Ba2SeH2 in I4/mmm, No. 139 ([100] axis strained uniaxially by +0.8%) was studied in hybrid DFT (HSE06), where its lattice parameter c equals 13.79 Å, its calculated density equals 4.860 g/cc, its mean NN distance equals 2.805 Å, its shortest Ba–neighbor distance in the first coordination shell equals 2.631 Å, its maximum first-shell bond length around barium equals 2.639 Å and its average lateral strain equals -0.138 %. CdS in R3m, No. 160 ([1-100] axis strained uniaxially by +3%) was studied in hybrid DFT (HSE06), where its lattice parameter c equals 50.52 Å, its calculated density equals 4.656 g/cc, its mean NN distance equals 2.556 Å, its shortest S–neighbor distance in the first coordination shell equals 2.555 Å, its maximum first-shell bond length around sulfur equals 2.567 Å and its average lateral strain equals -1.047 %. Experimentally, unstrained CdS (greenockite, hexagonal, P63mc) has a density of 4.82 g/cm³. Mg4Zn3O7 in R3m, No. 160 (under biaxial strain of -3% in the (11-20) plane) was studied in DFT (r2SCAN), where its lattice parameter c equals 49.72 Å, its calculated density equals 5.287 g/cc, its mean NN distance equals 2.047 Å, its shortest O–neighbor distance in the first coordination shell equals 2.034 Å, its maximum first-shell bond length around oxygen equals 2.133 Å and its strain perpendicular to the (11-20) plane equals 2.041 %. Within hybrid DFT (HSE06), SrAg2S2 in I41/amd (+1.5% uniaxial strain along [100]) is found to have a lattice parameter c of 12.76 Å, a calculated density of 4.976 g/cc, a mean NN distance of 2.500 Å, a shortest S–neighbor distance in the first coordination shell of 2.379 Å, a maximum first-shell bond length around sulfur of 2.386 Å and an average lateral strain of -0.277 %. Within hybrid DFT (HSE06), MgGaSbS in R3m, No. 160 (remark: doubtful: two programs disagree under PBEsol) is found to have a lattice parameter c of 20.51 Å. Ba2CoAl in R3m was studied in DFT (PBEsol) (remark: doubtful), where its lattice parameter c equals 25.85 Å. Within DFT (r2SCAN), WVO4 in I41md, No. 109 ([100] axis strained uniaxially by +3%) is found to have a lattice parameter c of 5.554 Å, a calculated density of 7.764 g/cc, a mean NN distance of 1.943 Å, a shortest V–neighbor distance in the first coordination shell of 1.873 Å, a maximum first-shell bond length around vanadium of 2.174 Å and an average lateral strain of -0.606 %. Mg3TaO4 in Cmmm, No. 65 was studied in DFT (r2SCAN) (remark: doubtful: the cells may be in different spin or electronic states, so their differences needn't come from the stated change), where its lattice parameter c equals 2.885 Å. Li2TlAsS4 in I-42m, No. 121 (under biaxial strain of +1% in the (100) plane) was studied in hybrid DFT (HSE06), where its lattice parameter c equals 8.422 Å, its calculated density equals 3.795 g/cc, its mean NN distance equals 2.386 Å, its shortest Tl–neighbor distance in the first coordination shell equals 3.167 Å, its maximum first-shell bond length around thallium equals 3.449 Å and its strain perpendicular to the (100) plane equals -0.856 %. L10 NiPt in P4/mmm, No. 123 (under biaxial strain of +1.2% in the (100) plane) was studied in DFT (PBEsol), where its lattice parameter c equals 3.619 Å, its calculated density equals 16.18 g/cc, its mean NN distance equals 2.622 Å, its shortest Ni–neighbor distance in the first coordination shell equals 2.622 Å, its maximum first-shell bond length around nickel equals 2.711 Å and its strain perpendicular to the (100) plane equals -0.943 %. Within DFT (r2SCAN), Ba2IrRuIn4 in Amm2, No. 38 (remark: doubtful) is found to have a lattice parameter c of 11.76 Å. Within DFT (PBEsol), NpOSe in P4/nmm, No. 129 ([100] axis strained uniaxially by +0.8%) is found to have a lattice parameter c of 6.850 Å, a calculated density of 11.00 g/cc, a mean NN distance of 2.519 Å, a shortest Se–neighbor distance in the first coordination shell of 3.001 Å, a maximum first-shell bond length around selenium of 3.224 Å and an average lateral strain of -0.243 %. Experimentally, unstrained NpOSe (P4/nmm) has a = 3.873, c = 6.924 Å (100 K, diffraction). NiCu4Al2 in R-3m, No. 166 ([11-20] axis strained uniaxially by +0.8%) was studied in DFT (r2SCAN), where its lattice parameter c equals 42.15 Å, its calculated density equals 7.115 g/cc, its mean NN distance equals 2.498 Å, its shortest Al–neighbor distance in the first coordination shell equals 2.470 Å, its maximum first-shell bond length around aluminum equals 2.670 Å and its average lateral strain equals -0.291 %. CO2 in Pbcn, No. 60 was studied in r2SCAN+D3(BJ), where its lattice parameter c equals 5.708 Å, its calculated density equals 1.707 g/cc and its mean NN distance equals 1.160 Å. In experiments on CO2 (cubic, Pa-3), the density is 1.56 g/cm³ (194 K). Within DFT (r2SCAN), AcRuCoO6 in P312, No. 149 (under biaxial strain of -3% in the (10-10) plane) is found to have a lattice parameter c of 5.151 Å, a calculated density of 7.025 g/cc, a mean NN distance of 1.936 Å, a shortest Ru–neighbor distance in the first coordination shell of 1.913 Å, a maximum first-shell bond length around ruthenium of 1.931 Å and a strain perpendicular to the (10-10) plane of 2.911 %. ordered Sc0.5Ga0.25Al0.25N in I-4, No. 82 ([110] axis strained uniaxially by -1.5%) was studied in DFT (r2SCAN), where its lattice parameter c equals 9.254 Å, its calculated density equals 4.019 g/cc, its mean NN distance equals 1.959 Å, its shortest Ga–neighbor distance in the first coordination shell equals 1.972 Å, its maximum first-shell bond length around gallium equals 1.974 Å and its average lateral strain equals 0.557 %.